Calculations on a slab model of the (100) surface of Na3H2I (about 9 Å thick (on the ordered crystal's own axes), with Ag for the outermost Na) with DFT-r2SCAN yield a calculated band gap of 2.34 eV. Calculations on a neutral Ca vacancy in PtCaP (space group P-3m1) (54-atom cell, from the pure elements) with PET-OMat-S (machine-learned potential) yield a defect formation energy of 3.86 eV. Calculations on a neutral Zr vacancy in Pd9Zr2Ca (space group P4/mmm) (24-atom cell) with DFT-PBEsol yield a density of states within about 0.4 eV of the Fermi level of 0.744 states/eV per atom. With DFT-HSE06, we obtain for SnSiO4 (space group P63mc) (remark: doubtful) a hole mass (harmonic mean over directions) of 2.756 m_e. Calculations on the (10-10) surface of TaNiGa (space group P-62m) (21.7 Å film) with DFT-r2SCAN yield a surface energy of 2.72 J/m². With DFT-r2SCAN, we obtain for a slab model of the (0001) surface of Cr3N2 (about 7 Å thick, with O for the outermost N) a work function of 5.15 eV. With SOGGA, we obtain for a neutral Fe vacancy (next to 11 Fe and 3 Ge) in Fe5Ge (space group P-3m1) (36-atom cell, Fe-rich) (remark: doubtful: it includes the strain energy of another functional's geometry) a defect formation energy of 1.55 eV. Calculations on a neutral Ta-on-Cu antisite (site 2 of 2) in KCu2TaSe4 (space group Pm) (32-atom cell) with DD-r2SCANH yield a calculated widest gap near the Fermi level of 1.856 eV and a calculated gap between filled and empty levels of 1.856 eV. With r2SCAN+D3(BJ), we obtain for a freestanding sheet of VTeI (space group P21/m) (1 layer) an ionization potential of 5.44 eV. With MACE-MPA-0 (machine-learned potential), we obtain for Pt3NiSi4Ge4 (space group P4/mmm) an energy of mixing from NiSiGe and PtSiGe in the P4/mmm structure of 5.591 meV/atom. With vdW-DF2, we obtain for Ga-site Sn in GaMn2Ta (space group P4/mmm) (1 in 8) (remark: doubtful: the result may owe much to the strain of another method's geometry) a density of states within about 0.4 eV of the Fermi level of 0.782 states/eV per atom, a spin polarisation near the Fermi level of -54.41 %, a net spin moment of the cell of 15.78 μB and a largest spin moment on one atom of 1.272 μB. With DFT-PBEsol, we obtain for Pt4Rb2SeS5 (space group Cm) a calculated band gap of 1.12 eV. Calculations on CdMgSSe (space group Pmc21) with DFT-PBEsol yield a volume of 25.3 Å³ per atom. Calculations on Pd3NiPtZr (space group R3m) with DFT (LDA) yield a volume of 14.7 Å³ per atom. With DFT (LDA), we obtain for Te-site Se (site 1 of 3) in Sn5Te6 (space group C2/m) (1 in 18) (remark: doubtful: it includes the strain energy of another functional's geometry) a substitution energy of -0.20 eV. Calculations on the (10-10) surface of Sn6CuAu5 (space group P-31m) (19.3 Å film) with DFT-HSE06 yield a work function of 4.50 eV. With DFT-PBEsol, we obtain for N substituting for S (site 4 of 5) in Sn3PtS7Se (space group Cm) (1 in 14) (remark: doubtful) a calculated widest gap near the Fermi level of 0.329 eV. Calculations on a substitutional Cd dopant in rhombohedral bismuth (space group R-3m) (1 in 32) with DFT-PBEsol yield a density of states within about 0.4 eV of the Fermi level of 0.356 states/eV per atom. Calculations on the (110) surface of Au8Ge (space group I4/mmm) (12.3 Å film) with DFT-r2SCAN yield a surface energy of 0.98 J/m². With r2SCANh, we obtain for Al2AgLiS4 (space group I-42m) a calculated widest gap near the Fermi level of 3.524 eV and a calculated gap between filled and empty levels of 3.524 eV. Calculations on a neutral Ne interstitial in AgAl (space group P21/m) (32-atom cell) with SCAN+rVV10 yield a density of states within about 0.4 eV of the Fermi level of 0.225 states/eV per atom. With DFT-HSE06, we obtain for SrMg2SnSi (space group I4mm) (remark: doubtful: it includes the strain energy of another functional's geometry) an energy of formation of -0.39 eV per atom. Calculations on Ge7S3Se2Te2 (space group Cm) with DFT-PBEsol yield a lattice constant a of 17.28 Å, a lattice constant b of 3.938 Å and a lattice constant c of 10.06 Å. With r2SCAN+rVV10, we obtain for Ti-site Fe in AgTi2 (space group I4/mmm) (1 in 18) a substitution energy of 0.84 eV. Calculations on the (10-10) surface of TiPdAl (space group P63/mmc) (11.5 Å film) with DFT-r2SCAN yield a work function of 4.88 eV. Calculations on Ti-site Nb in TiBaN2 (space group P4/nmm) (1 in 8) with DFT-r2SCAN yield a lattice constant a of 4.003 Å, a lattice constant c of 8.026 Å, a mean distance from the doped site to its nearest neighbour of 1.855 Å and a change in volume per atom of 0.721 %. With rVV10, we obtain for the (100) surface of Al2Ag2SSe3 (space group C2) (5.4 Å film) (remark: doubtful: the result may owe much to the strain of another method's geometry) an electron affinity of 4.53 eV. Calculations on Ga-site Hg in wolframite-type gallium tantalate (space group P2/c) (1 in 4) with DFT-HSE06 yield a calculated widest gap near the Fermi level of 3.293 eV, a calculated gap between filled and empty levels of 0.507 eV, a net spin moment of the cell of 1 μB and a largest spin moment on one atom of 0.261 μB. In the lab, undoped GaTaO4 (P2/c) shows a band gap of 4.61 eV (powder, diffuse reflectance). With HISS, we obtain for a slab model of the (100) surface of Pt2MgCa2 (about 9 Å thick, with Sr for the outermost Ca) a work function of 2.88 eV. With DFT-r2SCAN, we obtain for Ge-site Ga (8-fold site) in InPt4Y2Ge3 (space group C222) (1 in 9) a density of states within about 0.4 eV of the Fermi level of 0.511 states/eV per atom. Calculations on inverse Heusler GaFeMn2 (space group F-43m) with MACE-MPA-0 (machine-learned potential) yield an energy of formation of -0.06 eV per atom. With MS-B86bl, we obtain for the (10-10) surface of In3PAs2 (space group P-3m1) (3.4 Å film) a work function of 4.30 eV.